Computed values

Crystal, Space group, Case, Method, Remark, Average volume per atom [Å³ per atom], experiment
cubic perovskite FeSrO3, Pm-3m, "biaxial ε_∥ = -1%, (111) plane", CHGNet 0.3.0 (machine-learned potential), -, 12, -
TaAg3Al2, P63/mmc, -, EAM (force field), doubtful: it relaxed to a cell whose proportions differ from the given one's by over 8%, 18, -
PtCoFe2La2B4, C222, "ε_[001] = -1.5%, uniaxial", r²SCAN, -, 14, -
BSe, R-3m, -, r²SCAN+D3(BJ), -, 16, -
ScS2, C2/m, -, r²SCAN, -, 20, -
FeMnV, P4/nmm, -, PBEsol, -, 11, -
CSe2, Cmce, under an applied pressure of 0.5 GPa, HSE06+D3, -, 30, -
Ni6Ti7, R-3m, "biaxial ε_∥ = +0.75%, (0001) plane", PET-OMat-S (machine-learned potential), -, 14, -
Al3B4N7, R3m, "ε_[11-20] = +0.5%, uniaxial", r²SCAN, -, 8, -
Pd3Au, Cmmm, -, EAM (force field), -, 15, -
PdNiAu6, I4/mmm, -2% biaxial strain in the (001) plane, PBEsol, -, 16, -
ordered In0.875Ga0.125Sb, P-4m2, "ε_[110] = +0.8%, uniaxial", LDA, -, 33, -
InLaS2, R-3m, under an applied pressure of 0.5 GPa, HSE06, -, 29, -
Ga2Ni2LaMg, P-3m1, -, LDA, -, 17, -
Cd2Cu2Pd, R-3m, -, GAM, -, 17, -
SrBaSb, I4/mmm, -, PET-MAD-S 1.6 (machine-learned potential), -, 39, -
fcc Ar, -, -, rVV10, -, 34, -
AlFe, Pm-3m, -, r²SCAN, doubtful: the cell's symmetry or starting geometry may have kept it from a lower structure, 13, volume = 12.32 Å³/atom (diffraction)
Nb3TaTi, Fmm2, -, MACE-MPA-0 (machine-learned potential), -, 18, -
Pt7Co3, C2/m, -, MACE-MPA-0 (machine-learned potential), -, 14, -
MgTe, F-43m, -0.5% biaxial strain in the (110) plane, WC, -, 33, unstrained MgTe (P63mc): volume = 32.42 Å³/atom (diffraction)
Al5Ni, P-3m1, -, MACE-MPA-0 (machine-learned potential), -, 15, -
Ga2ZnV, I-4m2, "ε_[001] = +1.2%, uniaxial", LDA, -, 14, -
Zn6BeSe7, R3m, -, r²SCAN, -, 22, -
Al2Rh3Ru3, Pmmm, -, LDA, -, 13, -
L12 Ir3Hf, -, under an applied pressure of 2 GPa, PBEsol, -, 15, Ir3Hf (Pm-3m) at ambient pressure: volume = 15.13 Å³/atom (diffraction)
mu-Fe7Nb6, -, -, SevenNet-l3i5 (machine-learned potential), -, 14, -
PdSn, Pnma, +1.5% uniaxial strain along [100], r²SCAN, -, 20, unstrained PdSn (Pnma): volume = 18.74 Å³/atom (diffraction)
GeBi2S2Te2, Imm2, under an applied pressure of 2 GPa, r²SCAN, -, 29, -
In5Ga3P4As4, Cm, -, HSE06, -, 25, -
CBr2S4, Pna21, -, r²SCAN+rVV10, -, 24, -
BaF2, P4/nmm, "ε_[110] = -1%, uniaxial", r²SCAN, -, 18, unstrained BaF2 (Fm-3m): volume = 19.86 Å³/atom (diffraction)